TaMo₇ (#71) by the Boltzmann equation for a metal (r2SCAN, scaled by Ziman's formula, with PBEsol's spin-orbit correction) -> phonon-limited resistivity at 77 K by Ziman's formula in r2SCAN, with any correction for spin-orbit coupling 0.70 μΩ cm
Pd₅Ag₄ (#139) by r²SCAN -> bulk modulus 144 GPa
Ho3VO6 (R-3), (0001) surface by r²SCAN (remark: may be polar) -> surface energy 1.51 J/m²
GaAl₂P₃ (#156), temperature: 300 by Boltzmann equation in PET-MAD, on a structure that the potential relaxed and DFT didn't -> mean lattice thermal conductivity at 300 K by the Boltzmann equation in a learned potential 49.39 W/(m K), lattice thermal conductivity in its best direction at 300 K by the Boltzmann equation in a learned potential 56.13 W/(m K), lattice thermal conductivity in its worst direction at 300 K by the Boltzmann equation in a learned potential 35.91 W/(m K), ratio of the best direction's lattice thermal conductivity to the worst's at 300 K by the Boltzmann equation in a learned potential 1.56, mean lattice thermal conductivity with one isotope of each element at 300 K by the Boltzmann equation in a learned potential 50.47 W/(m K), mean width of the phonons, as a share of their frequency, at 300 K by the Boltzmann equation in a learned potential 0.46 %
Hf₆N (#162), (0001) surface plane by r²SCAN -> surface energy 2.16 J/m²
Fe₄O₅ (#87) by r2SCAN+U -> density 5.45 g/cm³, energy above competing phases 103 meV/atom
RbAlP (C2/m) by r²SCAN -> formation energy -0.58 eV per atom
Sc₄Ru₇Ge₆ (#229) by r²SCAN -> volume 15.7 Å³ per atom
ErMnAl (#74), (031) surface plane by r²SCAN -> work function 3.59 eV
TlFeF₃ (#65) by r2SCAN+U -> largest atomic moment 3.49 μB, magnetisation 0.00 T, lead of parallel spins over the best other order -35 meV per magnetic atom
RbK₂Ag₃P₂ (#166) by r2SCAN's bands fitted to HSE06's (with spin-orbit coupling) -> band gap of the bands used, in HSE06 with spin-orbit coupling 1.67 eV
Ti₃Ru₄Si (#229) by r²SCAN -> spin polarisation of the current, negative for the minority spin 0.00 %, lowest plasma frequency of any direction 3.10 eV, highest plasma frequency of any direction 3.10 eV, resistivity times mean free path 36.4 10⁻¹⁶ Ω m², resistivity times mean free path, along the best axis 36.4 10⁻¹⁶ Ω m², resistivity times mean free path, along the worst axis 36.4 10⁻¹⁶ Ω m²
CaMg₁₄MnO₁₆ (#123) by r2SCAN+U -> formation energy -2.95 eV per atom
Sr₂Pt₄ZnSi₃ (#115) by r²SCAN -> density 9.88 g/cm³, energy above competing phases 11 meV/atom, cohesive energy 5.11 eV/atom, states at Fermi level 0.50 per eV per atom
LiNbN₂ (#62) by DD-r2SCANH with spin-orbit coupling -> excess of the least direct gap over the band gap by DD-r2SCANH 0.18 eV
Y2ZnO2 (I4/mmm) by isotropic Eliashberg theory in r2SCAN -> superconducting temperature by isotropic Eliashberg theory 0.0 K
Ag2CdSiS4 (Pc), carriers: electrons by HSE -> least vertical distance from the electrons' band to the next, near its edge, in HSE06, up to 5 eV 1.28 eV
CaGe2O5 (Pbam) by r²SCAN -> lattice thermal conductivity along a at 300 K by the Boltzmann equation in r2SCAN 7.74 W/(m K), lattice thermal conductivity along b at 300 K by the Boltzmann equation in r2SCAN 11.56 W/(m K), lattice thermal conductivity along c at 300 K by the Boltzmann equation in r2SCAN 11.97 W/(m K), free path beyond which half of the heat is carried at 300 K by the Boltzmann equation in r2SCAN 63.3 nm, mean lattice thermal conductivity with one isotope of each element at 300 K by the Boltzmann equation in r2SCAN 10.59 W/(m K), share of the heat-carrying phonons' scattering that is by four-phonon collisions at 300 K by the Boltzmann equation in r2SCAN 3.2 %
antiperovskite Sr₃BiN by r²SCAN -> lattice thermal conductivity along a at 300 K by the Boltzmann equation in r2SCAN 2.86 W/(m K), lattice thermal conductivity along b at 300 K by the Boltzmann equation in r2SCAN 2.86 W/(m K), lattice thermal conductivity along c at 300 K by the Boltzmann equation in r2SCAN 2.86 W/(m K), free path beyond which half of the heat is carried at 300 K by the Boltzmann equation in r2SCAN 6.9 nm, mean lattice thermal conductivity with one isotope of each element at 300 K by the Boltzmann equation in r2SCAN 2.87 W/(m K), share of the heat-carrying phonons' scattering that is by four-phonon collisions at 300 K by the Boltzmann equation in r2SCAN 15.2 %
Ta₂Au (#136) by r²SCAN -> calculated band gap 0.00 eV
Ba4Nb2O9 (P321) by HSE -> calculated band gap 5.21 eV
double perovskite Sr₂AlTaO₆ (#225) by DD-RSH-CAM with spin-orbit coupling -> calculated excess of the least direct gap over the band gap by DD-RSH-CAM 0.00 eV
HfTi2Al5 (I4/mmm) by r²SCAN -> bulk modulus 118 GPa
SrSn4 (Cmcm) by Ziman's formula (on r2SCAN's electron-phonon coupling, with PBEsol's spin-orbit correction) -> rise of the phonon-limited resistivity with temperature at 300 K in r2SCAN, with any correction for spin-orbit coupling 0.339 % per K
BaLa₂PdO₅ (#127) by r²SCAN -> volume 15.6 Å³ per atom
AgCuCdSiSe₄ (#82) by HSE06+D3 -> formation energy -0.44 eV per atom
La₃Os₂O₁₀ (#12) by r²SCAN -> shear modulus 57 GPa, Young's modulus 150 GPa
BaSF (C2/m) by an optimally tuned hybrid with spin-orbit coupling -> calculated band gap 4.90 eV; vs experiment: band gap = 2.7 eV (optical reflectance)
half-Heusler TiPdSn (#216) by perturbation theory (r2SCAN) -> electronic permittivity, as AMSET was given it 21.7
pyrochlore Y₂Ti₂O₇ by r2SCAN+rVV10 -> largest acousto-optic figure of merit for longitudinal sound 0.63 10⁻¹⁵ s³/kg, largest Brillouin figure n⁷p²/ρv 53.0 10⁻⁹ m² s/kg, change of the mean refractive index with pressure -0.58 10⁻³ per GPa, largest stress-optic coefficient 3.67 per TPa
Sc₆Ni₂Cd (#71) by r²SCAN -> bulk modulus 74 GPa
CaAg₁₀Al₂ (#69), (010) surface plane by r²SCAN -> surface energy 1.01 J/m²